| Compound | Space group | Case | Functional | Remark | Largest local magnetic moment (spin contribution) [μ_B] | lab value |
|---|---|---|---|---|---|---|
| HfTiV2O8 | - | 2D sheet | GGA-PBEsol | - | 0.965 | - |
| CuCrF4 | Cmmm, No. 65 | (100) surface plane, slab thickness = 6.8 Å | GGA-PBEsol | - | 3.364 | - |
| ordered Ge1.5Si1.5N4 | P31c, No. 159 | neutral V_Si defect, 28-atom host supercell | r²SCAN | doubtful | 0.720 | - |
| MnZnF2Cl2 | Cmmm, No. 65 | - | PBEsol+U | - | 4.574 | - |
| Ga6AsN5 | P31m, No. 157 | Pb_Ga defect (site 2 of 3), 1-in-18 replacement | GGA-PBEsol | - | 0.188 | - |
| MnFeGa2F10 | C2/m, No. 12 | - | HSE | - | 4.165 | - |
| orthorhombic CrVO4 | Cmcm | - | GGA-PBE | - | 2.301 | ordered moment = 2.1 μB (powder, for Cr, 4.2 K, low-resolution neutron diffraction) |
| CuCr4AlTe8 | I-4m2 | - | HSEsol | - | 3.252 | - |
| Cr3AlO4Cl4 | Amm2, No. 38 | 2D sheet, layer count 2 | r²SCAN | - | 2.911 | - |
| ZnAlCrS4 | Imma, No. 74 | - | r2SCAN+rVV10 | - | 2.746 | - |
| perovskite LuCrO3 | - | (100) surface plane, slab thickness = 11.0 Å | GGA-PBEsol | not the ground state | 2.275 | - |
| GeCrTe3 | - | 2D sheet | GGA-PBE | - | 2.986 | - |
| hexagonal InN | - | Ge_N defect, 1-in-18 replacement | PBE+D3 | - | 0.393 | - |
| TiBr3 | P-1, No. 2 | 2D sheet, 1L nanosheet | PBE+D3(BJ) | - | 0.748 | - |
| HfTiZr2O8 | I-42m, No. 121 | Nb_Hf defect, 1-in-5 replacement | r²SCAN | doubtful | 0.531 | - |
| CsCl-type GdCd | Pm-3m | (110) surface, 5.3 Å film | GGA-PBEsol | - | 7.133 | - |